[PBE+U] Be₃CsF₉Fe [P1]: largest spin moment on one atom = 3.800 μB
[PET-OMat-S (machine-learned potential)] ZrN (zirconium nitride) [P6₃/mmc]: formation energy = -1.67 eV per atom [experiment: ZrN (Fm-3m): formation enthalpy = -355.6 kJ/mol]
[PBEsol] MnNbO₂S₂ [Pm], under 8 GPa pressure: lattice constant a = 5.004 Å, lattice constant b = 3.032 Å, lattice constant c = 5.180 Å, density = 5.154 g/cm³, mean distance to the nearest neighbour = 2.016 Å, mean distance from the Nb site to its 3 nearest neighbours = 1.981 Å
[PET-MAD-S 1.6 (machine-learned potential)] Ge₇Ir₃ [Im-3m], uniaxial ε_[001] = +1%, ε_⊥ = 0: energy relative to the unstrained cell = 1.235 meV/atom, uniaxial stress, positive in tension = 2.270 GPa
[PBEsol] FeLa₄Mn₃Si₄ [Pmm2]: volume = 19.6 Å³ per atom
[PBE] Zn3In2 [R-3m] (remark: doubtful): lattice constant c = 20.57 Å
[PBEsol] ordered ScGa₀.₅Al₀.₅O₃ [Cm], -1.5% uniaxial strain parallel to [100]: volume = 10.5 Å³ per atom
[rSCAN] TaN (tantalum nitride) [P-6m2], lattice fixed to that of WN: density of states within about 0.2 eV of the Fermi level = 0.025 states/eV per atom
[PBE] Cs2CdSe2O6 [R-3m], +1.5% biaxial strain in the (10-10) plane, other dimensions held: mean electron effective mass = 0.62 electron masses
[HSE06@PBE] ordered Ge₀.₅Sn₀.₅O₂ [Cmmm]: computed smallest direct gap = 2.761 eV
[r2SCAN] LaFeO3 [R3m]: largest spin moment on one atom = 3.918 μB [experiment: LaFeO3 (orthorhombic perovskite, Pnma): ordered moment = 4.6 μB (for Fe)]
[HSEsol] cubic hafnia, under 4 GPa pressure: computed smallest direct gap = 5.339 eV [experiment: HfO2 (monoclinic, P21/c) at ambient pressure: smallest direct gap = 5.61 eV (powder, 300 K, diffuse reflectance)]
[PBE] Cs₂SnBr₆ (cesium hexabromostannate) [Fm-3m] (remark: doubtful): hole mass (harmonic mean over directions) = 1.500 m_e
[PBE] GeRu₅Si₂ [P2/m], (100) plane strained biaxially by -2%: lattice constant a = 5.470 Å, lattice constant b = 3.990 Å, lattice constant c = 9.728 Å, density = 9.918 g/cm³, mean distance to the nearest neighbour = 2.422 Å, shortest distance from Ru to its first shell of neighbours = 2.342 Å
[MACE-MPA-0 (machine-learned potential)] InS (indium monosulfide) [I4/mcm]: lowest optical phonon at the zone centre (negative if imaginary) = -32.07 cm⁻¹
[PBEsol] B2 CoFe [Pm-3m] (remark: doubtful): mean Fermi velocity = 3.423 10⁵ m/s